Simulation summary

Crystal, Symmetry, Functional, Result, experiment
ZrMnSi, Pnma, r2SCAN, "√⟨v_F²⟩ 2.08 10⁵ m/s; ωp↑² − ωp↓² (↑ majority spin, ↓ minority spin) 0.0 eV²", -
CsLiCl2, "P4/nmm, #129", r2SCAN, high-frequency dielectric constant ε∞ 2.58, -
HI, P42/n, r²SCAN+rVV10, mean atomic volume 28.3 Å³/atom, HI (C2/c): volume 28.91 Å³/atom (diffraction)
LiRaBr3, "Pm-3m, #221", r²SCAN+rVV10, low-frequency dielectric constant 22.2, -